Computed values

| crystal | space group | case | theory | remark | volume [Å³ per atom] | experiment |
|---|---|---|---|---|---|---|
| Zr$_6$GeSb$_2$ | P$\bar{6}$2c | - | GGA-PBEsol | - | 21.3 | - |
| Sn$_3$Cd$_4$SeTe$_6$ | C2/m | - | GGA-PBEsol | - | 27.9 | - |
| Mg4La4N4SO3 | Cm | +4.5% biaxial strain in the (001) plane | HSE06 | - | 17.9 | - |
| NbCo$_2$ | I4$_1$/amd | - | PET-OMat-S (machine-learned potential) | - | 12.9 | NbCo2 (Fd-3m): volume = 12.95 Å³/atom (diffraction) |
| CaLaAuSSe$_2$ | Cmcm | at 6 GPa | r²SCAN | - | 22.8 | - |
| BaPdF$_5$ | Immm | +0.5% biaxial strain in the (001) plane | MACE-MPA-0 (machine-learned potential) | - | 20.0 | - |
| TiC | P$\bar{6}$m2 | - | r²SCAN | - | 10.8 | TiC (Fm-3m): volume = 10.13 Å³/atom (diffraction) |
| In7GaP5Sb3 | R3m | +0.75% biaxial strain in the (0001) plane | MACE-MPA-0+D3(BJ) (machine-learned potential) | - | 28.5 | - |
| PdAu6In2 | C2/m | - | r²SCAN | - | 17.9 | - |
| SrHfSb$_2$ | R$\bar{3}$m | - | GGA-PBEsol | - | 28.8 | - |
| NbVN2 | P-6m2 | - | PET-OMat-S (machine-learned potential) | - | 9.9 | - |
| hexagonal Cr$_2$N | - | - | GGA-PBEsol | - | 9.4 | volume = 9.97 Å³/atom (diffraction) |
| RuCoSi$_4$ | R$\bar{3}$m | at 10 GPa | r²SCAN | - | 13.0 | - |
| AgPd$_2$Zn | Fm$\bar{3}$m | started as I4/mmm | PET-MAD-S 1.6 (machine-learned potential) | - | 15.1 | - |
| Ag5Cu3 | Amm2 | - | r²SCAN | - | 15.2 | - |
| WNi$_7$ | P$\bar{6}$m2 | +3% uniaxial strain along [1-100] | PET-OMat-S (machine-learned potential) | - | 11.5 | - |
| Zr$_2$Si$_3$C$_5$ | I$\bar{4}$m2 | - | GGA-PBEsol | - | 12.5 | - |
| SnTe2 | Pa-3 | started as pyrite | rVV10 | - | 37.5 | - |
| Zr2Ag2ZnF14 | C2/m | - | GGA-PBEsol | - | 14.4 | - |
| Cu$_6$SiO$_8$ | Fm$\bar{3}$m | at 6 GPa | MACE-MPA-0 (machine-learned potential) | - | 12.0 | - |
| CaPdP | P63/mmc | -2% biaxial strain in the (10-10) plane | rMS-RPBEl | - | 19.9 | - |
| TaTi2O6 | P-31m | P-31m order with 67% unlike pairs | GGA-PBEsol | doubtful | 10.6 | - |
| BaP$_2$O$_4$H$_4$ | Ccce | +1% uniaxial strain along [001] | MACE-MPA-0+D3(BJ) (machine-learned potential) | - | 13.8 | unstrained BaP2O4H4 (Ccce): volume = 13.64 Å³/atom (296 K, diffraction) |
| CaRuO4 | I41/amd | -1% biaxial strain in the (001) plane | GGA-PBEsol | - | 14.4 | - |
| KInO$_2$ | R$\bar{3}$m | - | SevenNet-l3i5 (machine-learned potential) | - | 17.5 | - |
| IrIn$_4$ | Im$\bar{3}$m | - | HSE06 | - | 24.2 | - |
| MgLa$_2$CoC | P4/mmm | at 4 GPa | r²SCAN | - | 20.9 | - |
| SrPtGe$_3$ | I4mm | -4.5% biaxial strain in the (001) plane | PET-OMat-S (machine-learned potential) | - | 20.2 | - |
| K$_2$PdSe$_2$ | Cmc2$_1$ | - | r²SCAN | - | 28.0 | - |
| MgLa$_2$ | I4/mmm | at 4.5 GPa | r²SCAN | - | 29.2 | - |
| Mn$_2$FeSn$_3$ | Cmmm | - | LDA | - | 17.0 | - |
| GdAu2Si2 | P4/nmm | - | r²SCAN | - | 18.8 | GdAu2Si2 (I4/mmm): volume = 18.30 Å³/atom (diffraction) |